First-principles data

formula; symmetry; system; method; calculated E_g (direct) [eV]; measured
SiO2; C2; -; PBE0@PBE; 8.245; SiO2 (P42/mnm): optical gap 8.75 eV (single crystal, 290 K, optical absorption threshold)
cubic GeTe; Fm-3m, #225; -; PBE; 0.387; -
GeSiO4; C222_1, #20; (001) biaxial strain, ε_∥ = +3%, ε_⊥ = 0; revPBE+D3; 3.950; -
GeSi9; Cm, #8; uniaxial strain ∥ [010]: -2%; GFN1-xTB (tight binding); 0.731; -
delafossite CuRhO2; R-3m, #166; uniaxial strain ∥ [1-100]: +1.6%; GW (G₀W₀@PBE); 1.871; -
GeSi2O6; C222, #21; [100] axis strained by +2%, remaining dimensions unchanged; PBE; 4.262; -
Mg3CTe; Pm-3m, #221; (001) biaxial strain, ε_∥ = +1.6%, ε_⊥ = 0; PBEsol+D3(BJ); 0.698; -
In3Ga2AlN6; Cm; at 8 GPa; PBEsol; 0.716; -